Computed values

| Crystal | Symmetry | Case | Functional | Remark | Result | measured |
|---|---|---|---|---|---|---|
| HfTaSe₄ | C2/m | - | r2SCAN+rVV10 | - | lattice constant a 13.96 Å; lattice constant b 3.604 Å; lattice constant c 6.274 Å; density 7.935 g/cm³; mean distance to the nearest neighbour 2.613 Å; β of the conventional cell 116.5 ° | - |
| VCoGe | Pnma | (001)-plane biaxial strain: -2.4% | DFT-r2SCAN | - | mean in-plane stress, positive in tension -8.512 GPa | - |
| MnSe | P6₃/mmc | udud magnetic order | mBEEF | doubtful: it relaxed to a cell whose proportions differ from the given one's by over 8% | net moment 0.0 μB/atom | - |
| NbSe₂ | P4₂/mnm | - | PET-OMAD-S (machine-learned potential) | - | volume 22 Å³/atom | NbSe2 (P-6m2): volume = 21.56 Å³/atom (diffraction) |
| FePdCu2 | I-4m2 | - | DFT-PBEsol | - | net moment 0.8 μB/atom | - |
| Ni2Te3 | R-3 | - | DFT-PBEsol | - | bulk modulus 82 GPa | - |
| Pd6AuPt | P4/mmm | - | PET-MAD-S 1.6 (machine-learned potential) | - | elastic constant C44 55.89 GPa; Poisson's ratio (Hill average) 0.392; longitudinal speed of sound in a polycrystal 3.974 km/s; transverse speed of sound in a polycrystal 1.673 km/s; elastic Debye temperature 226.7 K | - |
| ScCu₃O₆ | Cmmm | - | SevenNet-0 (machine-learned potential) | - | bulk modulus 171 GPa | - |
| GaAlO₃ | R3m | - | MACE-MPA-0 (machine-learned potential) | - | volume 10 Å³/atom | - |
| Hf₆TlGaN | F4̄3m | - | DFT-PBEsol | - | density of states within about 0.2 eV of the Fermi level 0.873 states/eV per atom | - |
| LaPtSi₂ | Cmcm | - | HSE12s | - | density of states within about 0.2 eV of the Fermi level 0.345 states/eV per atom | - |
| SrPb₅Te₆ | C2/m | - | DFT-r2SCAN | - | density 7.370 g/cm³; mean distance to the nearest neighbour 3.262 Å; lattice constant a 8.050 Å; lattice constant b 13.94 Å; lattice constant c 8.046 Å; β of the conventional cell 109.5 ° | - |
| VSn3S6Se2 | C2 | - | DFT-PBEsol | - | energy of formation -0.5 eV/atom | - |
| Ta2FeIr3 | Cmmm | - | DFT-PBEsol | - | lowest optical phonon at the zone centre (negative if imaginary) 69.21 cm⁻¹ | - |
| SrSn₂Se₃ | Immm | - | DFT-PBEsol | - | lowest optical phonon at the zone centre (negative if imaginary) 20.40 cm⁻¹ | - |
| YAlCO | R3̄m | - | LAK | doubtful: it includes the strain energy of another functional's geometry | energy of formation -1.9 eV/atom | - |